## BaNI (C2/m, monoclinic)
r²SCAN+rVV10 results
volume: 32.6 Å³/atom

## NaBI4 (Cmcm)
r²SCAN+rVV10 results
volume: 36.9 Å³/atom

## rock-salt EuS
r²SCAN results
volume: 25.3 Å³/atom
observed: volume 26.58 Å³/atom (diffraction)

## AgScSeS (F-43m, cubic)
r²SCAN results
volume: 20.6 Å³/atom

## Cu2S (Cmcm, orthorhombic)
HSE results
volume: 17.2 Å³/atom
observed: Cu2S (P43212): volume 15.02 Å³/atom (diffraction)

## HfS2 (R-3m, rhombohedral)
r²SCAN+D4 results
volume: 23.3 Å³/atom

## Cs2PbGeI6 (R-3, rhombohedral)
r²SCAN+rVV10 results
volume: 44.4 Å³/atom

## KSrSF (P4/mmm, tetragonal)
optB86b-vdW results
volume: 24.7 Å³/atom